Computed values

GFN1-xTB (tight binding) predicts that rhombohedral Sn2Ge5C [R3m] has a polycrystalline shear modulus in the Voigt-Reuss-Hill approximation of 23.46 GPa, a modulus of elasticity (Hill average) of 63.39 GPa, an elastic constant C11 of 102.7 GPa, an elastic constant C12 of 61.74 GPa, an elastic constant C13 of 46.94 GPa and an elastic constant C33 of 121.8 GPa.
DFT (PBE) predicts that monoclinic LaCrIr [P2_1] has an a of 6.502 Å, a unit cell dimension b of 6.492 Å, a unit-cell parameter c of 6.527 Å and a cell angle beta (conventional cell) of 90.20 degrees.
DFT-LDA predicts that PbGe2C [P3m1] (at 1.5 GPa) has a near-Fermi-level density of states (DOS, window half-width ≈ 0.2 eV) of 0.455 states/eV per atom.
HSE06@PBE gives a nanosheet of MgI2 an ionization potential of 6.94 eV.
DFT (PBEsol) gives monoclinic Mg4Zn3O7 [Cm] (+1.5% uniaxial strain along [001]) a longest Mg bond length in the first coordination shell of 2.126 Å and a mean lateral strain ε_lat of -0.323 %.
DFT-LDA predicts that hexagonal Rb2Te [P6_3/mmc] (remark: without LO-TO splitting) has a highest Γ-point phonon frequency of 116 1/cm.
PBE+D3 predicts that rhombohedral K4HgAs2 [R-3m] has an electron band mass of 0.25 mₑ.
DFT (PBEsol) gives trigonal Hf2SnO6 [P-3m1] an orientationally averaged effective hole mass (harmonic average) of 1.001 mₑ.
r2SCAN meta-GGA predicts that orthorhombic Ti3Mo3Al4 [Amm2] (+3.38% shear strain between [001] and [100]) has a near-Fermi-level density of states (DOS, window half-width ≈ 0.2 eV) of 0.370 states/eV per atom.
In the lab, unstrained ZrN (cubic rocksalt, Fm-3m) shows a bulk modulus of 249 GPa. PET-MAD-S 1.6 (machine-learned potential) gives ZrN [Fm-3m] (on the lattice of TiN) a K0 of 636 GPa.
HSE06@PBE gives monoclinic CdHfSi2O7 [C2] a calculated Eg of 5.46 eV.
In experiments on NaOH (Cmcm), the density is 2.03 g/cm³. DFT (PBE) predicts that monoclinic NaOH has an a of 3.436 Å, a unit cell dimension b of 3.421 Å, a unit-cell parameter c of 5.977 Å, a density of 1.972 g/cm^3, an average nearest-neighbor distance ⟨dNN⟩ of 1.426 Å and a cell angle beta (conventional cell) of 106.5 degrees.
DFT (PBEsol) gives MnHg2Sn2 [Fmmm] an average volume per atom of 22.3 Å³ per atom.
GFN1-xTB (tight binding) gives hexagonal VN [P6_3/mmc] (+1% biaxial strain in the (0001) plane, other dimensions held) a lowest ω_opt(Γ) (< 0 if imaginary) of 185.9 1/cm.
PBE0@PBE predicts that orthorhombic ZnCdS2O8 [Amm2] has a calculated Eg of 5.97 eV.
DFT (PBE) gives VHfTaC3 [P-3m1] (P-3m1 order with 33% unlike pairs) a near-Fermi-level density of states (DOS, window half-width ≈ 0.4 eV) of 0.344 states/eV per atom.
MACE-MPA-0 (machine-learned potential) predicts that KFe2As2 [I4/mmm] (-1.5% uniaxial strain along [110]) has a strain energy of 1.336 meV per atom and a uniaxial tensile stress (negative in compression) of -1.440 GPa.
As measured, Si (adamantine, Fd-3m) has a band gap of 1.12 eV (300 K). HSEsol gives R8 Si [R-3] (remark: doubtful: the gap is so narrow that the bands may be crossed or inverted) a calculated Eg of 0.10 eV.
DFT (PBE) predicts that orthorhombic ZrSnHf2Si4O16 [Immm] (-3.6% biaxial strain in the (001) plane) has an average volume per atom of 9.9 Å³ per atom.
SCAN gives monoclinic CaPbZrTiO6 [Pm] (+3% biaxial strain in the (010) plane, other dimensions held) a calculated Eg of 3.28 eV.
DFT (PBE) gives monoclinic Ga5As3Sb2 [Cm] (-2.25% biaxial strain in the (001) plane) a longest As bond length in the first coordination shell of 2.506 Å and an εzz (z normal to the (001) plane) of 1.657 %.
DFT (PBE) predicts that hexagonal Al2H3P3O9 [P6_3/m] (remark: doubtful) has an orientationally averaged effective hole mass (harmonic average) of 6.361 mₑ.
DFT-LDA predicts that monoclinic In4S5Se [C2] (+1% uniaxial strain along [100], other dimensions held) has an average nearest-neighbor distance ⟨dNN⟩ of 2.550 Å, a minimum distance from In to its nearest neighbors of 2.532 Å and a longest In bond length in the first coordination shell of 2.742 Å.
WC predicts that a sheet of Pb2SSe (remark: doubtful; without LO-TO splitting) has a highest Γ-point phonon frequency of 244 1/cm.
Measurements on unstrained SiC (β (cubic, diamond-type), F-43m) find a band gap of 2.2 eV. HSE06@PBE gives 3C-SiC [F-43m] (-0.5% biaxial strain in the (001) plane) a calculated Eg of 2.21 eV.
DFT (PBE) gives hexagonal NbWB4 [P-6m2] a ΔEf of -0.51 eV/atom.
DFT (PBEsol) gives orthorhombic H2HgGeO4 [Pmc2_1] a ΔEf of -1.10 eV/atom.
vdW-DF-C09 predicts that Li2CrF6 [P42/mnm] (+0.5% uniaxial strain along [001]) has a total magnetic moment per atom of 0.22 Bohr magnetons per atom.
DFT (PBE) predicts that a nanosheet of SnBiSbTe4 (-1% biaxial strain in its plane) has an ionization potential of 4.83 eV.
PET-OMAD-S (machine-learned potential) predicts that In5GaAs6 [Pm] has an average volume per atom of 27.3 Å³ per atom.
DFT (PBE) predicts that NaInSTe [Pmm2] (on the lattice of NaBiSTe) (remark: doubtful) has a near-Fermi-level density of states (DOS, window half-width ≈ 0.4 eV) of 0.470 states/eV per atom.
When GeTe (R3m) is measured, the shear modulus is 20 GPa (resonant ultrasound spectroscopy at room temperature) and the Young's modulus is 50.9 GPa (resonant ultrasound spectroscopy at room temperature). rev-vdW-DF2 predicts that cubic GeTe [Fm-3m] has a polycrystalline shear modulus in the Voigt-Reuss-Hill approximation of 39.51 GPa, a modulus of elasticity (Hill average) of 92.84 GPa, an elastic constant C11 of 143.6 GPa, an elastic constant C12 of -0.36 GPa and an elastic constant C44 of 25.82 GPa.